Task: estimate the HSE06 hybrid DFT result for vacancy-ordered double perovskite rubidium hexabromostannate(IV) (Fm$\bar{3}$m).
Answer: calculated minimum direct band gap 2.08 eV

Q: What does HSE06 hybrid DFT give for NaBaPO4 (P-3m1)?
A: The total magnetic moment per atom is 0.00 μ_B/atom.

Q: What does r²SCAN+U give for La2AgFeO6 (P21/c)?
A: The theoretical density is 6.88 g/cm^3 and the energy relative to competing phases is 53 meV per atom.

Q: What does r2SCAN meta-GGA give for CsSnAs (P63mc)?
A: The average volume per atom is 36.2 Å^3/atom.

Q: What does r2SCAN meta-GGA give for Ba2PdCu3 (P6/mmm)?
A: The elastic shear modulus is 22 GPa and the Young's modulus is 57 GPa.

Q: What does r2SCAN meta-GGA give for Sr2Fe2OS2F2 (I4/mmm)?
A: The average volume per atom is 16.2 Å^3/atom.
In experiments on it, the volume is 16.32 Å³/atom (293 K, diffraction).

Task: estimate the DFT (PBE) result for K$_{2}$AuAs (Cmcm).
Answer: average volume per atom 30.8 Å^3/atom

Task: estimate the PBE0 result for barium ethanedioate (I4/mcm).
Answer: calculated minimum direct band gap 5.94 eV, theoretical density 3.79 g/cm^3 and energy relative to competing phases 108 meV per atom

Q: What does r²SCAN+U give for Ba2FeWO6 (P4mm)?
A: The formation energy is -2.63 eV/atom.

Task: estimate the r2SCAN meta-GGA result for LiGd$_{2}$MoO$_{6}$ (P$\bar{1}$).
Answer: calculated band gap 1.29 eV

Q: What does r2SCAN meta-GGA give for CuGaCr4S8 (F-43m)?
A: The theoretical density is 4.04 g/cm^3, the energy relative to competing phases is -46 meV per atom and the cohesive energy is 4.16 eV/atom.

Task: estimate the HSE06 hybrid DFT result for Rb$_{2}$Ag(CN)$_{2}$ (P$\bar{1}$).
Answer: calculated minimum direct band gap 3.35 eV

Q: What does DFT (PBE) give for C15 ZrZn$_{2}$?
A: The formation energy is -0.30 eV/atom.
In experiments on it, the formation enthalpy is -148 kJ/mol, or -0.512 eV/atom (298 K).

Task: estimate the r2SCAN meta-GGA result for KNaNi$_{2}$F$_{6}$ (Cmcm).
Answer: maximum atomic magnetic moment μ$_{max}$ 1.68 Bohr magnetons, saturation magnetic polarisation J$_{s}$ 0.00 T and min(E$_{non}$-FM) − E$_{FM}$ -90 meV per magnetic atom

Task: estimate the DFT (PBE) result for RbVI$_{3}$ (P6$_{3}$/mmc).
Answer: theoretical density 4.38 g/cm^3, energy relative to competing phases 8 meV per atom and cohesive energy 2.91 eV/atom

Q: What does r2SCAN meta-GGA give for Mg$_{2}$Ni$_{3}$GeO$_{8}$ (R3m) (remark: the magnetic order is undecided)?
A: The maximum atomic magnetic moment μ$_{max}$ is 1.26 Bohr magnetons, the saturation magnetic polarisation J$_{s}$ is 0.33 T, the magnitude of the spin polarisation P at the Fermi energy is 100 % and the min(E$_{non}$-FM) − E$_{FM}$ is 3 meV per magnetic atom.

Task: estimate the r2SCAN meta-GGA result for Mn2Ag15O3 (C2/m).
Answer: maximum atomic magnetic moment μ$_{max}$ 3.45 Bohr magnetons, saturation magnetic polarisation J$_{s}$ 0.00 T, magnitude of the spin polarisation P at the Fermi energy 0.0 % and min(E$_{non}$-FM) − E$_{FM}$ -101 meV per magnetic atom

Task: estimate the r²SCAN+rVV10 result for BaCa$_{2}$Br$_{6}$ (P2$_{1}$/c).
Answer: theoretical density 3.76 g/cm^3, energy relative to competing phases 43 meV per atom and cohesive energy 4.06 eV/atom

Task: estimate the r2SCAN meta-GGA result for Na3LaP2 (P-3m1).
Answer: total magnetic moment per atom 0.00 μ_B/atom

Q: What does r2SCAN meta-GGA give for NaSr$_{2}$ReH$_{6}$ (Fm$\bar{3}$m)?
A: The total magnetic moment per atom is 0.00 μ_B/atom.

Task: estimate the r2SCAN meta-GGA result for KMn$_{2}$FeS$_{4}$ (P2/c).
Answer: theoretical density 2.68 g/cm^3, energy relative to competing phases 40 meV per atom and cohesive energy 4.01 eV/atom

Q: What does DD-r²SCANH with spin-orbit coupling give for K3Sc2GaO6 (C2/m)?
A: The calculated band gap is 6.93 eV.

Q: What does r2SCAN meta-GGA give for LaGdF$_{6}$ (P$\bar{6}$m2)?
A: The average volume per atom is 12.9 Å^3/atom.

Q: What does r2SCAN meta-GGA give for GdCd2 (P6/mmm)?
A: The total magnetic moment per atom is 2.58 μ_B/atom.

Q: What does r2SCAN meta-GGA give for lithium manganese dioxide (P2$_{1}$/c)?
A: The maximum atomic magnetic moment μ$_{max}$ is 3.27 Bohr magnetons, the saturation magnetic polarisation J$_{s}$ is 0.00 T and the min(E$_{non}$-FM) − E$_{FM}$ is -36 meV per magnetic atom.
Measurements on LiMnO2 (Pmmn) find an ordered moment of 3.69 μB (for Mn, 11 K, neutron powder diffraction).

Task: estimate the r2SCAN meta-GGA result for Hf$_{2}$FeCo$_{2}$Si (Cmcm).
Answer: average volume per atom 13.8 Å^3/atom

Task: estimate the HSE06 hybrid DFT result for RbAu$_{2}$Sb (P6$_{2}$22).
Answer: total magnetic moment per atom 0.00 μ_B/atom

Task: estimate the r2SCAN meta-GGA result for Fe$_{3}$AlO$_{6}$ (R3).
Answer: theoretical density 5.01 g/cm^3, energy relative to competing phases 37 meV per atom and cohesive energy 5.52 eV/atom

Q: What does r²SCAN+D4 give for ordered Ge$_{0.5}$Si$_{0.5}$F$_{4}$ (P$\bar{4}$3m)?
A: The theoretical density is 2.78 g/cm^3 and the energy relative to competing phases is 7 meV per atom.

Task: estimate the r²SCAN+rVV10 result for Na$_{2}$Si(BO$_{3}$)$_{2}$ (R$\bar{3}$).
Answer: total magnetic moment per atom 0.00 μ_B/atom

Task: estimate the r²SCAN+rVV10 result for NaLiBe$_{2}$N$_{2}$ (I4/mcm).
Answer: bulk modulus B 99 GPa

Task: estimate the r2SCAN meta-GGA result for KMnGa2As (P4/mmm).
Answer: calculated band gap 0.00 eV